Simulation summary

strontium metatantalate (SrTa₂O₆) (P4/mmm) (ion: Li, by: interstitial) was studied in the learned potential PET-MAD (on structures that it relaxed and DFT didn't), where its MLIP-predicted E_m(Li_i) equals 0.23 eV and its E_m (Li_i, 3D, MLIP) equals 3.37 eV. B₃O₄Cl (I4₁) was studied in DFT (PBE), where its ΔH_f equals -2.12 eV/atom. Within DFT (r2SCAN), BaNi6Sb2 (Cmcm) is found to have a ΔH_f of -0.11 eV/atom. Within DFT (r2SCAN), Pb3HgBr6 (P21/m) is found to have a volume of 33.4 Å^3/atom. Within r2SCAN+rVV10, thallium copper palladium oxide (Tl₂Cu₂PdO₄) (I4/mmm) is found to have a mass density of 7.71 g/cm³, a cohesive energy E_c of 3.80 eV/atom and a D(E_F) of 0.392 per eV per atom. Within r2SCAN+U, with Eu²⁺ and U = 5 eV, lead europium sulfide (PbEu₃S₄) (Cmmm) is found to have a r2SCAN+U band gap including 4f electrons of 1.18 eV. rubidium lanthanum zinc telluride (Rb₂La₂ZnTe₅) (C2/m) was studied in r2SCAN+rVV10, where its mass density equals 4.95 g/cm³, its signed distance to the hull of all other phases (positive above) equals 16 meV per atom and its cohesive energy E_c equals 3.92 eV/atom. TlCs₅Po₂S (Amm2) was studied in hybrid DFT (HSE06), where its calculated lowest direct bandgap equals 2.21 eV. Within DFT (PBE), caesium oxide (Cs₂O) (P4/nmm) is found to have a volume of 32.8 Å^3/atom. Experimentally, Cs2O (R-3m) has a volume of 33.10 Å³/atom (diffraction). Within DFT (r2SCAN), lithium scandium beryllium silicide (LiScBe₂Si₂) (P3̄m1) is found to have a ΔH_f of -0.36 eV/atom. radium bismuth telluride (Ra₂BiTe) (C2/m) was studied in hybrid DFT (HSE06), where its calculated energy band gap equals 0.47 eV. Within HSEsol, KLiGeF6 (P31c) is found to have a volume of 14.6 Å^3/atom. scandium titanium beryllium carbide (Sc₂TiBeC₄) (Immm) was studied in DFT (r2SCAN), where its volume equals 10.4 Å^3/atom. YNiAl₄ intermetallic (Cmcm) was studied in DFT (PBE), where its magnetization M equals 0.00 μB/atom. Within DFT (r2SCAN), BaCdTl intermetallic (P6₃/mmc) is found to have a mass density of 7.47 g/cm³, a signed distance to the hull of all other phases (positive above) of 11 meV per atom, a cohesive energy E_c of 2.17 eV/atom and a D(E_F) of 0.57 per eV per atom. Within DFT (r2SCAN), Rb2Mn3O4 (C2/c) is found to have a ΔH_f of -1.75 eV/atom. Zr₃Rh₂IrBi₃ intermetallic (Cc) was studied in r2SCAN+D4, where its mass density equals 10.95 g/cm³ and its signed distance to the hull of all other phases (positive above) equals 0 meV per atom. titanium nickel silicide (Ti₇Ni₁₆Si₆) (Fm3̄m) was studied in r2SCAN+rVV10, where its magnetization M equals 0.00 μB/atom. Na2NiP2O7 (P-1) was studied in DFT (r2SCAN), where its magnetization M equals 0.00 μB/atom. barium disulfide (BaS₂) (C2/c) was studied in DFT (PBE), where its magnetization M equals 0.00 μB/atom. alpha-CrSr₂O₄ (I4/mmm) (double counting: following, kelvin: 600) was studied in PBEsol+DMFT at 600 K, paramagnetic, where its DMFT band gap in the paramagnetic phase equals 0.0 eV, its correlation-induced mass enhancement calculated with DMFT equals 3.9, its DMFT electronic specific heat coefficient per formula unit equals 94.3 mJ/(mol K²), its largest persistent on-site moment along one axis in the paramagnetic DMFT solution equals 1.9 μ_B and its largest instantaneous local magnetic moment along one axis from DMFT equals 2.30 μ_B. Experimentally, CrSr2O4 (I4/mmm) has a band gap of 0.3 eV (film, in-plane optical conductivity). ScCuSn intermetallic (P6₃mc) was studied in DFT (PBE), where its mass density equals 6.48 g/cm³, its cohesive energy E_c equals 4.15 eV/atom and its D(E_F) equals 0.18 per eV per atom. rocksalt lanthanum nitride (Fm3̄m) was studied in r2SCANh, where its magnetization M equals 0.00 μB/atom. Zr₃Ir intermetallic (Pm3̄n) was studied in DFT (PBE), where its ΔH_f equals -0.45 eV/atom. Sr4AsS2 (Cmmm) was studied in r2SCAN+rVV10, where its volume equals 32.9 Å^3/atom. Within derived from G0W0 with the Wannier-Mott model (from r2SCAN), lutetium gallium nitride (LuGaN₂) (P3m1) is found to have a calculated absolute difference between the optical band gap and 2.1 eV of 0.80 eV. Within DFT (PBE), HfOs2 (Fd-3m) is found to have a volume of 16.8 Å^3/atom. Within r2SCAN+rVV10, potassium lithium indium antimonide (K₂LiInSb₂) (Ibam) is found to have a magnetization M of 0.00 μB/atom. rubidium manganese bromide (Rb₂MnBr₅) (P4/mmm) was studied in r2SCAN+U+rVV10 (remark: the magnetic order is undecided), where its highest magnetic moment on any atom equals 4.10 μ_B, its magnetization equals 0.17 T, its unsigned degree of spin polarisation at E_F equals 100 % and its energetic preference for ferromagnetism over the lowest-lying alternative ordering equals 3 meV per magnetic atom. Within DFT (r2SCAN), Pt(O2)F6 (P-1) is found to have a volume of 14.1 Å^3/atom. In the lab, Pt(O2)F6 (Ia-3) shows a volume of 14.02 Å³/atom (diffraction). Within hybrid DFT (HSE06), aluminium vanadate (AlVO₄) (Cmcm) is found to have a calculated energy band gap of 4.75 eV. Within r2SCAN+U, nickel manganese fluoride (NiMnF₅) (Immm) is found to have a volume of 12.8 Å^3/atom.